Task: estimate the r2SCAN0 result for ZrPtSe₄ (P2/m).
Answer: calculated E_g (direct) 1.766 eV

Task: estimate the DFT-PBE result for Cd₃F₂Br₂Cl₂ (Fmmm) (+0.5% uniaxial strain parallel to [001]).
Answer: strain energy 0.038 meV atom⁻¹ and axial stress under uniaxial loading (tensile positive) 0.147 GPa

Task: estimate the DFT (LDA) result for ordered In₀.₅Al₀.₅As₀.₅Sb₀.₅ (P3m1) (remark: without LO-TO splitting).
Answer: highest Γ-point phonon frequency 300 1/cm

Q: What does DFT-PBE give for ordered CoPdSi₀.₅Ge₀.₅ (P-6m2) (under 4 GPa)?
A: The average DOS within approximately ±0.2 eV of the Fermi level is 0.599 states/eV per atom.

Task: estimate the DFT-PBE result for K4NaCl5 (R-3m) (+2.4% biaxial strain in the (0001) plane, other dimensions held).
Answer: strain energy 3.924 meV atom⁻¹ and mean biaxial stress (tension positive) 0.842 GPa

Q: What does DFT (LDA) give for Ta₃WC₄ (P2/m)?
A: The crystallographic density D_x is 15.10 g/cm^3 and the mean NN distance is 2.195 Å.

Task: estimate the PET-OMat-S (machine-learned potential) result for Sc2GaN3 (I4/mmm) (-1.2% uniaxial strain along [001]).
Answer: mean atomic volume 11.0 Å³ per atom

Task: estimate the Stillinger-Weber (force field) result for Cd4SSeTe2 (R3m).
Answer: elastic tensor component C44 23.65 GPa, ν (Hill average) 0.278, v_L (polycrystal) 3.799 km/s, shear sound speed (polycrystalline) 2.106 km/s and θ_D^el 225.0 K

Task: estimate the MACE-MPA-0 (machine-learned potential) result for ordered Mg₀.₂₅Cd₀.₅Hg₀.₂₅S (P1) (P1 chemical order, 56% hetero-pairs).
Answer: formation energy -0.71 eV atom⁻¹

Task: estimate the HSE06@PBE result for Na₂CO₃ (C2/m) (biaxially strained by +1.2% in the (100) plane).
Answer: calculated E_g 5.59 eV

Q: What does RPBE give for HfNbV₂O₈ (P2)?
A: The average DOS within approximately ±0.4 eV of the Fermi level is 0.440 states/eV per atom, the DOS spin polarization near E_F is 99.61 % and the maximum local spin moment is 1.560 Bohr magnetons.

Q: What does MACE-MPA-0 (machine-learned potential) give for CdSc₂O₄ (R3m)?
A: The G_H is 27.48 GPa, the VRH Young's modulus is 75.62 GPa, the elastic tensor component C11 is 187.0 GPa, the elastic tensor component C12 is 119.3 GPa, the elastic tensor component C13 is 47.31 GPa and the elastic tensor component C33 is 145.4 GPa.

Q: What does rev-vdW-DF2 give for ordered WS₁.₅Te₀.₅ (P3m1) (-0.5% uniaxial strain parallel to [1-100])?
A: The calculated E_g is 0.54 eV.

Q: What does DFT-HSE06 give for a 2D form of ordered GeS₀.₅Se₀.₅ (ε_biax = +1% in plane)?
A: The calculated E_g is 1.60 eV.

Task: estimate the DFT-PBE result for ordered Sc₀.₂₅In₀.₅Ga₀.₂₅N (Cmmm).
Answer: mean atomic volume 11.9 Å³ per atom

Task: estimate the DFT (LDA) result for ordered Ga₁.₅Al₀.₅NP (Cm).
Answer: mean atomic volume 15.0 Å³ per atom

Q: What does DFT-r2SCAN give for Nb₂S₅ (Pmmn)?
A: The directional harmonic mean hole mass ⟨1/m_h*⟩⁻¹ is 1.398 m₀, the G_H is 5.92 GPa, the VRH Young's modulus is 15.95 GPa, the ν (Hill average) is 0.347 and the v_L (polycrystal) is 2.997 km/s.

Task: estimate the DFT-PBEsol result for Pd₂Au₃Cu₂Si₃ (P2/m) (+0.8% uniaxial strain parallel to [010]) (remark: doubtful: the k-mesh, or the interpolation on it, may be too coarse).
Answer: average DOS within approximately ±0.2 eV of the Fermi level 0.322 states/eV per atom

Q: What does SevenNet-0 (machine-learned potential) give for MoP (P-6m2) (-0.8% uniaxial strain parallel to [0001])?
A: The strain energy is 0.648 meV atom⁻¹ and the axial stress under uniaxial loading (tensile positive) is -1.774 GPa.

Q: What does rSCAN give for a 2D form of ordered WS₁.₅Se₀.₅ (remark: doubtful)?
A: The E_vac − E_CBM is 4.16 eV.

Task: estimate the DFT-PBE result for Mn₃Pt (P6₃/mmc) (+4.5% strain along [1-100], no Poisson relaxation) (remark: doubtful: it includes the strain energy of another functional's geometry).
Answer: strain energy -17.87 meV atom⁻¹

Q: What does DFT-PBEsol give for GaAl₂P₃ (I-4m2) (at the lattice parameters of GaAl₂As₃)?
A: The elastic tensor component C13 is 28.03 GPa, the elastic tensor component C33 is 94.07 GPa, the elastic tensor component C44 is 53.30 GPa, the ν (Hill average) is 0.159, the v_L (polycrystal) is 6.449 km/s and the shear sound speed (polycrystalline) is 4.105 km/s.

Q: What does PET-OMAD-S+D3(BJ) (machine-learned potential) give for ordered InSe₀.₅S₀.₅ (R3m)?
A: The formation energy is -0.50 eV atom⁻¹.

Q: What does DFT-PBEsol give for CuHfF₆ (P-1) (+3% shear, axes [100] and [010])?
A: The mean NN distance is 1.977 Å, the minimum first-shell coordination distance d_min of F is 1.954 Å and the first-shell F bond distance (max.) is 2.050 Å.

Q: What does DFT-PBEsol give for RuIr (P4/mmm) (remark: without LO-TO splitting)?
A: The highest Γ-point phonon frequency is 179 1/cm.

Task: estimate the SevenNet-0 (machine-learned potential) result for wurtzite ZnTe (P63mc).
Answer: formation energy -0.49 eV atom⁻¹
In the lab, ZnTe (F-43m) shows a formation enthalpy of -30 kcal/mol (298 K).

Task: estimate the SevenNet-0 (machine-learned potential) result for Sr2ZrTiO6 (P4/mmm).
Answer: mean atomic volume 13.6 Å³ per atom

Task: estimate the PET-MAD-S 1.6 (machine-learned potential) result for ordered GaAs₀.₂₅P₀.₂₅Sb₀.₅ (Pm).
Answer: formation energy -0.32 eV atom⁻¹

Q: What does PET-MAD-S 1.6 (machine-learned potential) give for rutile (TiO₂) (biaxially strained by +3% in the (001) plane)?
A: The mean atomic volume is 10.9 Å³ per atom.
When unstrained TiO2 (P42/mnm) is measured, the volume is 10.41 Å³/atom (diffraction).

Task: estimate the DFT-PBE result for Pb₃GeTeSe₃ (Cm).
Answer: lowest optical phonon frequency at Γ (imaginary shown as negative) -29.57 1/cm

Q: What does DFT-PBEsol give for TlVO₃ (Pbcm) (remark: without LO-TO splitting)?
A: The highest Γ-point phonon frequency is 958 1/cm.

Task: estimate the GFN1-xTB (tight binding) result for ordered Si₀.₂₅Ge₀.₇₅ (P3m1) (+3% (0001) biaxial strain, out-of-plane dimension fixed).
Answer: strain energy 20.98 meV atom⁻¹ and mean biaxial stress (tension positive) 4.273 GPa